First-principles data

beryllium oxide in F-43m, No. 216 by r²SCAN => volume 6.8 Å³ per atom; vs experimental value: BeO (P63mc): volume 6.90 Å³/atom (diffraction)
W2Si3As3Se4 in P-6, No. 174 by r2SCAN+D4 => volume 22.8 Å³ per atom
GaSCl in Pnnm, No. 58 by HSE06+D3 => volume 23.3 Å³ per atom
Ta4TcC4 in I4/m by r²SCAN => volume 11.8 Å³ per atom
Ta2W3Si10 in C2/m, No. 12 by r²SCAN => volume 13.8 Å³ per atom
Li2CdZnGa6As8 in Pmm2, No. 25 by r2SCAN+rVV10 => volume 21.2 Å³ per atom
spinel cadmium gallate in Fd-3m, No. 227 by r²SCAN => volume 11.4 Å³ per atom
CsSiAsTe in P6_3mc, No. 186 by r²SCAN => volume 33.7 Å³ per atom
ordered FeTe1.5Se0.5 in Pm, No. 6 by r2SCAN+rVV10 => volume 19.8 Å³ per atom
Co2MnGe in Fm-3m, No. 225 by r²SCAN => volume 11.5 Å³ per atom
Ti2NbMo3Ga2 in C2 by r²SCAN => volume 15.7 Å³ per atom
Nb2Ge in P4/nmm, No. 129 by GGA-PBEsol => volume 16.8 Å³ per atom
NaSbSeS in Cc, No. 9 by r2SCAN+rVV10 => volume 26.2 Å³ per atom
InMo2Se4 in R-3m by r²SCAN => volume 22.4 Å³ per atom
MgHg2In6P5S4 in I-4m2, No. 119 by r2SCAN+rVV10 => volume 25.6 Å³ per atom
Bi2O2ICl in Pmma, No. 51 by r2SCAN+rVV10 => volume 22.9 Å³ per atom
Zr3Nb2Zn in P4mm, No. 99 by r²SCAN => volume 20.0 Å³ per atom
Sr2Se7O16 in P1, No. 1 by GGA-PBEsol => volume 16.9 Å³ per atom
mercury(II) metavanadate in C2/m, No. 12 by r2SCANh => volume 13.6 Å³ per atom; vs experimental value: HgV2O6 (Pbca): volume 11.81 Å³/atom (diffraction)
LN-type zinc metastannate by HSE06 => volume 11.2 Å³ per atom
silver zinc tin sulfide in Pm, No. 6 by r2SCAN+rVV10 => volume 20.5 Å³ per atom
SrThOs2Ir2B4 in F222, No. 22 by r²SCAN => volume 15.2 Å³ per atom
YAgZnTe3 in R3m, No. 160 by r²SCAN => volume 30.8 Å³ per atom
Ti2MoSi in Ama2 by r²SCAN => volume 15.0 Å³ per atom
LiTi2N3 in C2/c, No. 15 by r²SCAN => volume 9.3 Å³ per atom
ordered Mg0.5Cd0.5Sb2 in P2_1, No. 4 by r2SCAN+rVV10 => volume 35.5 Å³ per atom
Be2Al3SiC2N3 in R3m by r2SCAN+rVV10 => volume 9.5 Å³ per atom
Ti4GeN2 in Cmcm, No. 63 by r²SCAN => volume 12.3 Å³ per atom
Li2TaO3 in Immm, No. 71 by r2SCAN+rVV10 => volume 9.0 Å³ per atom
Ti3Te2 in I4/mmm, No. 139 by GGA-PBEsol => volume 21.0 Å³ per atom
PdGa3 in P42/mnm by r²SCAN => volume 18.7 Å³ per atom
Mg5Al6O14 in P-1, No. 2 by r²SCAN => volume 9.4 Å³ per atom